DFT results

CaAuInGa intermetallic (C2/m), (100) face, slab thickness = 10.4 Å | HISS (remark: doubtful: it includes the strain energy of another functional's geometry) | surface energy per unit area 0.8 J m-2
copper tin antimonide (CuSnSb) (F-43m), (110) face, slab thickness = 9.1 Å | DFT (r2SCAN) | WF 4.6 eV
Zr2Zn3Ga3 intermetallic (Pmmm), Ga-site Ge (next to 2 Ga, 6 Zn and 4 Zr), substitution level 1/12 | DFT (r2SCAN) | unit-cell parameter a 3.996 Å | lattice constant b 4.028 Å | lattice parameter c 8.161 Å | mean dopant-site bond length (CN = 12) 2.870 Å | volume change per atom -0.038 %
RuRh2Ga3 intermetallic (P-3m1) | hybrid DFT (HSE06) | theoretical band gap 0.0 eV
CaMgTe2O8 (P-3m1) | MACE-MPA-0+D3(BJ) (machine-learned potential) | atomic volume 16 Å^3/atom
zinc metasilicate ilmenite, (11-20) face, slab thickness = 7.1 Å | r2SCAN+D3(BJ)-ATM | electron affinity 3.7 eV
HfZrPt2Pd4 intermetallic (P4/mmm) | DFT-PBEsol | theoretical band gap 0.0 eV
ScCu4Ga3O8 (P2/m), neutral O vacancy (site 2 of 4), 32-atom cell, from the pure elements | DFT-PBEsol | defect formation energy 4.6 eV
zirconium vanadium carbide (Zr3V2C5) (R-3m), Zr-site Ti (site 2 of 2), substitution level 1/12 | r2SCAN+SOC (remark: doubtful: it includes the strain energy of another functional's geometry) | substitution energy E_sub 0.0 eV
magnesium zinc oxide (Mg2ZnO3) (P-3m1), neutral vacant Zn site, 24 atoms per supercell, pure elements as reference | DFT-PBEsol | defect formation energy 5.4 eV
anti-ThCr2Si2-type La2BiO2, Bi-site Hf, 20% Hf doping | optB86b-vdW | DOS within ~0.4 eV of E_F 0.256 states/eV per atom
RhPd intermetallic, (11-20) thin film, ~10 Å thick, outermost Pd replaced by Li | hybrid DFT (HSE06) | WF 3.7 eV
H2P2ZrO6 (P-3) | TASK (remark: doubtful) | m_e* 1.53 m0
nickel silicide (Ni5Si) (Pmmn), (010) face, slab thickness = 10.9 Å | PBEsol+DMFT | maximum PM-phase persistent d-shell moment 0.281 μB | largest instantaneous d-shell magnetic moment 1.018 μB | m*/m_band 1.849
NbNi2Sn intermetallic (Fm-3m), (110) face, slab thickness = 10.8 Å | r2SCAN+rVV10 | theoretical band gap 0.0 eV [experimental value: bulk NbNi2Sn (Fm-3m): band gap = 0 eV (a metal, no gap)]
fluorite calcium fluoride, (311) face, slab thickness = 21.2 Å | hybrid DFT (HSE06) | surface energy per unit area 1.0 J m-2 [experimental value: CaF2 (Fm-3m): surface energy = 0.45 J/m² (298 K)]
ScZr2In3 (Cmmm) | PET-OMat-S (machine-learned potential) | formation energy per atom -0.4 eV/atom
ordered CdS0.2Se0.8 (I-4), neutral native Se interstitial, cell size N_atoms = 30 | DFT (r2SCAN) | max. displacement of host atoms 1.226 Å
Co3NiCu3 intermetallic (R3m), (11-20) face, slab thickness = 6.2 Å | DFT (r2SCAN) | mean distance to the closest neighbouring atom 2.387 Å | film thickness (nucleus to nucleus) 4.941 Å | shortest interatomic contact 2.319 Å
CoSbO4 (C2/c) | DFT (LDA) | maximum local spin moment 1.593 μB
yttrium scandium indium telluride (YSc2In3Te6) (C2/m) | mBEEF | atomic volume 32 Å^3/atom
MgLa2SiO6 (R-3), Mg-site Ga, substitution level 1/7 | PET-OMat-S (machine-learned potential) | substitution energy E_sub 2.9 eV
Sc4PtAu2Zn intermetallic (R-3m), (11-20) face, slab thickness = 9.4 Å | hybrid DFT (HSE06) | WF 3.7 eV
SrBiO2Br (P21/m) | DFT-PBEsol | formation energy per atom -2.0 eV/atom